PBEsol gives calcium fluoride (No. 225) a volume of 13 Å³/atom. Experimentally, it has a volume of 13.50 Å³/atom (100 K, diffraction). PBE+D3(BJ) gives the V_Al× defect in Al1 Sb1 Se3 (No. 156) (35 atoms per supercell) a mean outward shift of the defect site's first shell of neighbours of -0.043 Å and a largest shift of a host atom of 0.201 Å. r2SCAN+D3(BJ) predicts that a neutral Sn-on-Se antisite (next to 3 Sn) in SnZrS2Se2 (P3m1) (24-atom cell) has a theoretical gap between filled and empty levels of 0.000 eV. WC predicts that Ga substituting for Ge (site 3 of 9) in SnGe3 (P3m1) (1 in 27) (remark: doubtful: it includes the strain energy of another functional's geometry) has a substitution energy of -0.1 eV. vdW-DF-C09 gives a free-standing 2D crystal of CdI2-type platinum dioxide (2 monolayers) a theoretical smallest direct gap of 2.005 eV. r2SCAN predicts that Ga4 N3 P1 (No. 8) has a density of states within about 0.4 eV of the Fermi level of 0.062 states/eV per atom and an energy of mixing from GaP and GaN in the R-3m structure of 78.95 meV/atom. rev-vdW-DF2 predicts that the (110) delta-titanium nitride surface (film thickness 6.0 Å) has a work function of 3.6 eV. In experiments on TiN (Fm-3m), the work function is 4.6 eV. MACE-MPA-0+D3(BJ) (machine-learned potential) predicts that the (100) α-PbO2-type titanium dioxide surface (film thickness 4.5 Å) has a surface energy of 1.4 J/m2. In experiments on TiO2 (rutile, P42/mnm), the mean surface energy is 2.2 J/m² (calorimetry). HSE06 predicts that the (11-20) Br1 Sb1 Sn2 surface (No. 187) (film thickness 4.3 Å) has a theoretical smallest direct gap of 0.746 eV. MACE-MPA-0 (machine-learned potential) gives dititanium nitride (No. 70) a volume of 13 Å³/atom. Measurements on Ti2N (I41/amd) find a volume of 12.58 Å³/atom (diffraction). LDA predicts that the (001) surface of TiMo2Si6 (C222) (19.5 Å film) (remark: doubtful: it includes the strain energy of another functional's geometry) has a surface energy of 2.5 J/m2. PBEsol gives In4P3Sb (Amm2) a lattice constant a of 4.265 Å, a lattice constant b of 8.556 Å and a lattice constant c of 12.09 Å. HSE06+D3(BJ) gives the (010) surface of In3PSb2 (Imm2) (20.1 Å film) a theoretical band gap of 0.9 eV. r2SCAN gives the V_Sc× defect in wolframite-type scandium tantalate (24 atoms per supercell) a theoretical widest gap near the Fermi level of 3.322 eV and a theoretical gap between filled and empty levels of 0.000 eV. PBE gives a neutral Li interstitial in diamond cubic Si (Fd-3m) (54-atom cell, from the pure elements) (remark: doubtful: it includes the strain energy of another functional's geometry) a formation energy of 0.4 eV. PBEsol predicts that the (11-20) surface of Cd2Zn2S3Te (P3m1) (10.1 Å film) has an electron affinity of 4.0 eV. SevenNet-0 (machine-learned potential) gives ordered Hf3Sn0.5Si0.5O8 (No. 12) a shear modulus (Hill average) of 92.92 GPa, a Young's modulus (Hill average) of 242.2 GPa, a highest zone-centre vibration of the computed cell of 785.0 cm⁻¹, an energy of mixing from Hf3SiO8 and Hf3SnO8 in the C2/m structure of 19.45 meV/atom, a Poisson's ratio (Hill average) of 0.303 and a longitudinal speed of sound in a polycrystal of 6.250 km/s. PBE gives the (010) surface of HfWCo2Si2 (Pmc21) (14.1 Å film) a work function of 3.8 eV. PBE+D3(BJ) predicts that TaW2MoS8 (Pmm2) has a density of states within about 0.4 eV of the Fermi level of 0.217 states/eV per atom, a shear modulus (Hill average) of 43.41 GPa, a Young's modulus (Hill average) of 105.9 GPa and a Poisson's ratio (Hill average) of 0.220. r2SCAN+D3(BJ) predicts that the (11-20) surface of Zn2SSe (P3m1) (5.8 Å film) has an ionization energy of 6.3 eV. MACE-MPA-0 (machine-learned potential) predicts that the S_Ag× defect in silver copper sulfide (No. 63) (vs. pure elements, 24 atoms/cell) has a formation energy of 0.9 eV. PBE gives ordered Mg2Si0.25Ge0.75 (No. 221) a formation energy of -0.2 eV/atom. PBE+D3(BJ) predicts that a neutral S-on-Se antisite (next to 3 Ta) in TaMoS2Se2 (P3m1) (24-atom cell) has a density of states within about 0.4 eV of the Fermi level of 0.353 states/eV per atom. PBE predicts that the (010) Ge2 Sb2 Se5 surface (No. 8) (film thickness 5.6 Å) has an electron affinity of 3.5 eV. PBE+D3 gives the (0001) As3 N1 Si3 surface (No. 176) (film thickness 9.6 Å) an electron affinity of 4.1 eV. PBEsol predicts that the (11-20) surface of In2PAs (P3m1) (6.3 Å film) has a surface energy of 0.6 J/m2. PBEsol gives As3 Bi1 Fe4 V4 (No. 215) a formation energy of -0.3 eV/atom. PBE predicts that the (110) surface of Nb3NiZn (I4mm) (7.0 Å film) has a surface energy of 1.9 J/m2. HSE06 predicts that Al2AsSb (R3m) has a theoretical band gap of 1.1 eV. PBEsol gives ordered Ga0.2Al0.8As (No. 82) a theoretical band gap of 1.3 eV. PBE predicts that a neutral Hf vacancy (site 2 of 3) in Hf3ZrCN3 (R3m) (32-atom cell) has a mean outward shift of the defect site's first shell of neighbours of 0.105 Å and a largest shift of a host atom of 0.111 Å. optB88-vdW gives the Zr_Hf defect in a sheet of ordered Sn0.5Ge0.5HfO3 (1 in every 6 substituted) (remark: doubtful) an ionization energy of 6.0 eV.